At the PBE+U level, orthorhombic MnVO$_{2}$F$_{2}$ (space group Ama2, #40) shows a volume of 12 Å3/atom.
According to r²SCAN, γ-MoC has a volume of 10 Å3/atom.
At the PBEsol level, rhombohedral YNb (space group R$\bar{3}$m, #166) shows a volume of 22 Å3/atom.
In the lab, PtSi (Pnma) shows a volume of 14.79 Å³/atom (diffraction). At the LDA level, cubic PtSi (space group F$\bar{4}$3m, #216) shows a volume of 19 Å3/atom.
Experimentally, unstrained TiO2 (I41/amd) has a volume of 11.35 Å³/atom (298 K, diffraction). According to PBEsol, anatase TiO2 (space group I41/amd) (-1.2% biaxial strain in the (001) plane) has a volume of 11 Å3/atom.
At the LDA level, rhombohedral Mg$_{2}$SiGeO$_{6}$ (space group R3, #146) (+1.5% biaxial strain in the (0001) plane) shows a volume of 9 Å3/atom.
At the SCAN level, Ba2HfZrO6 (space group P4/mmm) (-2.4% biaxial strain in the (110) plane) shows a volume of 14 Å3/atom.
According to MACE-MPA-0 (machine-learned potential), NaReO4 (space group I41/a) has a volume of 15 Å3/atom.
According to PBEsol, tetragonal LaLuAl$_{2}$O$_{6}$ (space group P4/mmm, #123) has a volume of 10 Å3/atom.
According to r²SCAN, rhombohedral ZnGaPS (space group R3m, #160) has a volume of 20 Å3/atom.
At the PET-OMat-S (machine-learned potential) level, orthorhombic Au$_{3}$In$_{5}$Sn$_{3}$Sb (space group Amm2, #38) shows a volume of 27 Å3/atom.
According to WC, cubic BaCaHf$_{2}$O$_{6}$ (space group Fm$\bar{3}$m, #225) has a volume of 14 Å3/atom.